Simulation summary

- KSbTe₂S₆ (space group R3, #146): r2SCAN+rVV10 volume 29 Å³ per atom
- Ta₄Nb₅Rh (space group P4/mmm, #123): DFT-r2SCAN volume 18 Å³ per atom
- ScFeAl (space group Amm2, #38): DFT-r2SCAN volume 16 Å³ per atom
- La₂ZnGa₂ (space group C2/m, #12): DFT-r2SCAN volume 25 Å³ per atom
- SrPdPt₂Ge₂ (space group P3̄m1, #164): DFT-r2SCAN volume 19 Å³ per atom
- ScFePt₆ (space group P4/mmm, #123): DFT-r2SCAN volume 15 Å³ per atom
- C₁₁H₁₆O₂S₅ (space group P2₁, #4): r2SCAN+rVV10 volume 11 Å³ per atom
- Rb₂AgICl₄ (space group C2/c, #15): r2SCAN+rVV10 volume 35 Å³ per atom
- Li₂Ag₃PuO₆ (space group C2/m, #12): r2SCAN+U volume 13 Å³ per atom
- MgAu₂F₈ (space group C2/m, #12): r2SCAN+rVV10 volume 13 Å³ per atom [expt.: MgAu2F8 (P21/c): volume = 14.02 Å³/atom (diffraction)]
- ScCo3B (space group Pm-3m): DFT-r2SCAN volume 11 Å³ per atom
- AgCuAs2O6 (space group C2/c): DFT-r2SCAN volume 14 Å³ per atom
- V₂WI₁₂ (space group C2/m, #12): r2SCAN+U+rVV10 volume 35 Å³ per atom
- Ca2Cu3AuSn4 (space group P-4m2): DFT-r2SCAN volume 22 Å³ per atom
- Y4PdTeSe2 (space group P2/m): r2SCAN+rVV10 volume 25 Å³ per atom
- Rb₃Li₂TiF₉ (space group P3̄m1, #164): DFT-r2SCAN volume 15 Å³ per atom
- LaZnGeO (space group P4/nmm, #129): DFT-r2SCAN volume 19 Å³ per atom
- Zr₂TiNb (space group P4/mmm, #123): DFT-r2SCAN volume 21 Å³ per atom
- CuRe₂(NH₃)₄O₈ (space group P1̄, #2): r2SCAN+U+rVV10 volume 10 Å³ per atom
- SrBi₂Se₄ (space group Cmcm, #63): r2SCAN+rVV10 volume 29 Å³ per atom
- Sc₂Co₅ZnB₂ (space group P4/mbm, #127): DFT-r2SCAN volume 11 Å³ per atom
- CsO₂ (space group C2/m, #12): DFT-r2SCAN volume 24 Å³ per atom [expt.: CsO2 (I4/mmm): volume = 24.55 Å³/atom (diffraction)]
- Pa₂O₃Br₄ (space group C2/m, #12): r2SCAN+rVV10 volume 23 Å³ per atom
- ScZr₂NiCu₂Al₃ (space group Amm2, #38): DFT-r2SCAN volume 16 Å³ per atom
- CaPdBi₂ (space group Cmcm, #63): r2SCAN+rVV10 volume 26 Å³ per atom
- MgNiRhO₄ (space group Imma, #74): r2SCAN+U volume 11 Å³ per atom
- Sc5Pd2Al4 (space group Pbam): DFT-r2SCAN volume 19 Å³ per atom
- Cs₃Ag₂F₇ (space group I4/mmm, #139): DFT-r2SCAN volume 19 Å³ per atom
- Co₅PdS₈ (space group F4̄3m, #216): DFT-r2SCAN volume 15 Å³ per atom
- Fe₃Ni₄Pd (space group Pmma, #51): DFT-r2SCAN volume 12 Å³ per atom
- Pd₁₄BiSb (space group P4/mmm, #123): DFT-r2SCAN volume 16 Å³ per atom
- MgAlGe (space group Pnma, #62): DFT-r2SCAN volume 18 Å³ per atom